Calculated properties

Ca3GaO (Pm-3m) (-0.8% biaxial strain in the (001) plane) was studied in r²SCAN+rVV10 (remark: doubtful: the k-mesh, or the interpolation on it, may be too coarse), where its average volume per atom equals 21 Å³ per atom. AuGaS2 (#166) was studied in r2SCAN meta-GGA, where its hole conductivity effective mass (directional harmonic mean) equals 0.551 m_0. CaPPt (#187) was studied in WC, where its enthalpy of formation equals -1.2 eV/atom. Within r2SCAN meta-GGA, GaInSSe2 (#9) is found to have a lattice constant a of 6.908 angstrom, a lattice parameter b of 11.85 angstrom, a lattice constant c of 6.891 angstrom, a D_calc of 4.687 g/cc, an average nearest-neighbor distance ⟨d_NN⟩ of 2.345 angstrom and a β angle of the conventional unit cell of 109.8 °. Within HSE06 hybrid DFT, K3YLu2Te6 (C2/m) is found to have a calculated energy band gap of 2.1 eV. As2BaRu (#166) was studied in GGA-PBEsol, where its elastic stiffness coefficient c33 equals 105.3 GPa, its elastic stiffness coefficient c44 equals 43.19 GPa, its direction-averaged ω_p equals 3.375 eV, its bare in-plane plasma frequency ω_p,ab equals 3.957 eV, its bare c-axis plasma frequency ω_p,c equals 1.689 eV and its direction-averaged ρλ equals 20.72 10⁻¹⁶ Ω m². Within SCAN, HfPd3 (#221) is found to have an average volume per atom of 15 Å³ per atom. Experiment gives HfPd3 (P63/mmc) a volume of 15.57 Å³/atom (diffraction). Within LC-ωPBE, MgO2V (#12) is found to have a net spin moment of 0.0 Bohr magnetons per atom. Within rev-vdW-DF2, GeSe2 (#166) (remark: without LO-TO splitting) is found to have a highest-frequency Γ mode without LO–TO splitting of 252 cm-1. Within HSE06 hybrid DFT, Ba3O8V2 (#166) is found to have a calculated energy band gap of 5.4 eV. Measurements on it find a band gap of 3.8 eV (powder, diffuse reflectance). AgPt (P4/nmm) was studied in HSE06 hybrid DFT, where its calculated energy band gap equals 0.0 eV. AgF2H (#194) was studied in GW (G0W0 from PBE), where its calculated E_g^dir equals 4.855 eV. Within PET-OMAD-S (machine-learned potential), Pd7Ti (#139) (+1.2% biaxial strain in the (100) plane) (remark: without LO-TO splitting) is found to have a highest-frequency Γ mode without LO–TO splitting of 229 cm-1. BaMg2O3 (#71) (at 12 GPa) was studied in r²SCAN+D3(BJ), where its low-frequency dielectric constant equals 12. Mg4ClF7 (Pm) was studied in mBEEF, where its average volume per atom equals 14 Å³ per atom. Within r²SCAN-L, AlGaNSb (#156) is found to have a density of states within about 0.2 eV of the Fermi energy of 0.259 states/eV per atom. Within r2SCAN meta-GGA, NaSrCO3F (P-6m2) (remark: doubtful) is found to have a hole conductivity effective mass (directional harmonic mean) of 1.860 m_0. Cs2F4KRb (#10) was studied in SCAN, where its calculated energy band gap equals 6.1 eV. NaH3N3C3O3Cl (R3m) (-1.5% biaxial strain in the (0001) plane) was studied in HISS, where its calculated energy band gap equals 7.3 eV. Within HSE06 hybrid DFT, Ga7N5As2 (R3m) is found to have an average volume per atom of 15 Å³ per atom. Within PBEsol+U, ZnCrF6 (R-3) (+2.4% uniaxial strain along [0001], other dimensions held) is found to have a maximum site-projected spin moment of 1.993 μB. LuScAs2O8 (I-4) was studied in Hartree-Fock, where its bulk elastic modulus equals 174 GPa. Within GGA-PBEsol, Ga2SbSe (#123) is found to have an enthalpy of formation of -0.2 eV/atom. Au2CuPt3 (#164) (-1.5% uniaxial strain along [1-100]) was studied in SevenNet-l3i5 (machine-learned potential), where its min. optical phonon freq. at Γ (imag. as negative) equals 21.36 cm-1. Within GLLB-SC, ε-MoO3 (+4.5% biaxial strain in the (001) plane) is found to have a calculated E_g^dir of 4.777 eV. Experimentally, MoO3 (orthorhombic alpha-MoO3, Pnma) has a smallest direct gap of 3.2 eV (nanostructure, diffuse reflectance spectroscopy). S5SeSnZr2 (#156) was studied in HSE06+D3(BJ) (remark: without LO-TO splitting), where its highest-frequency Γ mode without LO–TO splitting equals 372 cm-1. Zr2AuZn (I4/mmm) was studied in GGA-PBEsol, where its enthalpy of formation equals -0.4 eV/atom. AlCs2F8Ga (#139) was studied in GGA-PBEsol, where its average volume per atom equals 16 Å³ per atom. Within r2SCAN meta-GGA, 1T-Se2Ta is found to have a density of states within about 0.2 eV of the Fermi energy of 0.515 states/eV per atom and an average v_F of 5.247 10⁵ m/s. Mg2BrI3 (Pm) (-3% uniaxial strain along [010]) was studied in MACE-MPA-0+D3(BJ) (machine-learned potential) (remark: without LO-TO splitting), where its highest-frequency Γ mode without LO–TO splitting equals 280 cm-1. SrCa5O6 (C2/m) was studied in GGA-PBEsol (remark: doubtful), where its effective mass of electrons equals 0.54 m_0. Within HLE17, CaZn2O3 (Immm) is found to have an effective mass of electrons of 0.35 m_0.